First-principles data

1. LiZrIrGe (F-43m): HSE06 computed direct gap Eg,dir 2.769 eV, orientationally averaged effective hole mass (harmonic average) 0.586 mₑ, isotropic shear modulus μ (Hill approximation) 81.13 GPa, Young's modulus E in the Hill approximation 209.3 GPa, elastic stiffness c11 235.6 GPa, elastic stiffness c12 131.5 GPa
2. SnCuSb2 (Cmmm): PBEsol lowest q = 0 optical phonon frequency ν_opt (minus sign if imaginary) 62.09 1/cm
3. Al3Pt2 (P-3m1): PET-OMAD-S (machine-learned potential) ΔHf -0.98 eV atom⁻¹; vs experiment: formation enthalpy = -475 kJ/mol (quoted from the de Boer and Pretorius compilations)
4. Zn5SSe2Te2 (I4mm): LDA+SOC ΔHf -0.33 eV atom⁻¹
5. Lu2Ba2O5 (P4/mmm): PBEsol electron effective mass m* 0.66 mₑ
6. Hf2TiFe6Sn3 (Immm): LDA (remark: doubtful: it includes the strain energy of another functional's geometry) energy relative to the composition-weighted average of TiFe2Sn and HfFe2Sn in their Fm-3m forms 6.815 meV atom⁻¹
7. BeCd3S4 (I-42m): MS1 ΔHf -0.75 eV atom⁻¹
8. NaBaAgPbSe4 (I-4): r²SCAN (remark: without LO-TO splitting) highest Γ-point phonon frequency 201 1/cm
9. Rb2CaMgF6 (Fm-3m): MVS computed direct gap Eg,dir 8.451 eV
10. MnLaSbO6 (P312): MACE-MPA-0 (machine-learned potential) volume 13.5 Å3/atom
11. Pd2Au3 (I4/mmm): EAM (force field) lowest q = 0 optical phonon frequency ν_opt (minus sign if imaginary) 53.94 1/cm
12. InAlN2 (P-4m2), at 3 GPa: PBEsol length of lattice vector a 3.274 angstrom, unit-cell parameter c 4.670 angstrom, density 5.631 g/cc, nearest-neighbor distance averaged over all atoms 1.963 angstrom, d_min(In–first shell) 2.124 angstrom, largest In–ligand distance in the first coordination shell 2.124 angstrom
13. SnV (P6/mmm): WC density of states N(E) averaged over approximately EF ± 0.2 eV 0.871 states/eV per atom
14. SnSi4Ge2C (Pm): LDA volume 18.7 Å3/atom
15. InAuSTe (Cc): r²SCAN computed direct gap Eg,dir 2.246 eV
16. Au8CrZr (P4/m), on the lattice of ZrTiAu8: LDA net spin moment 0.34 μB/atom
17. Sr2Ba2SbBr5 (Immm): vdW-DF-cx electron effective mass m* 0.40 mₑ
18. Cr2Zn (I4/mmm): PBEsol (remark: not the ground state; doubtful) ΔHf 0.16 eV atom⁻¹
19. CdZnPtRh (Pmmm): PET-MAD-S 1.6 (machine-learned potential) lowest q = 0 optical phonon frequency ν_opt (minus sign if imaginary) 56.42 1/cm
20. cotunnite HfO2 (Pnma): HSE06+BSE BSE refractive index at 589 nm 2.344; vs experiment: HfO2 (phase not stated): refractive index = 1.95 (infrared)
21. copper tantalum nitride (R-3m): PBEsol (remark: doubtful: the gap is so narrow that the bands may be inverted) orientationally averaged effective hole mass (harmonic average) 0.739 mₑ
22. In5Ga3P8 (R3m): HSE06 computed direct gap Eg,dir 1.447 eV
23. InIrZrMg (F-43m), +3% biaxial strain in the (001) plane: HSE06 volume 18.2 Å3/atom
24. AgNiTi (I4mm): HSE06 incompressibility 146 GPa
25. AgAuZr2 (P4mm): HSE06 computed band-gap energy 0.00 eV
26. CdAgLaSb2 (P3m1), at 3 GPa: HSE06 volume 27.3 Å3/atom
27. Li2SrS2 (P-3m1): LDA orientationally averaged effective hole mass (harmonic average) 0.598 mₑ, isotropic shear modulus μ (Hill approximation) 35.31 GPa, Young's modulus E in the Hill approximation 85.94 GPa, elastic stiffness c11 91.60 GPa, elastic stiffness c12 23.74 GPa
28. HgNa2Rb2As2 (R-3m), on the lattice of K2Na2HgAs2: PET-MAD-S 1.6 (machine-learned potential) (remark: without LO-TO splitting) highest Γ-point phonon frequency 260 1/cm
29. Ni3Ag3Sn2 (P-6m2): PBEsol volume 15.3 Å3/atom
30. VNi2AgS4 (P-42m): PBEsol elastic stiffness c13 24.38 GPa, elastic stiffness c33 78.95 GPa, elastic stiffness c44 7.53 GPa, maximum atom-resolved spin moment 0.492 Bohr magnetons, Hill-averaged Poisson ratio 0.347, isotropic aggregate VP 3.964 km/s
31. palladium tetrafluoride (Fdd2), +1.6% biaxial strain in the (001) plane: HSE06 computed band-gap energy 2.94 eV
32. GaInSb2 (P-4m2): r²SCAN length of lattice vector a 4.483 angstrom, unit-cell parameter c 12.71 angstrom, density 5.564 g/cc, nearest-neighbor distance averaged over all atoms 2.732 angstrom, d_min(Sb–first shell) 2.685 angstrom, largest Sb–ligand distance in the first coordination shell 2.814 angstrom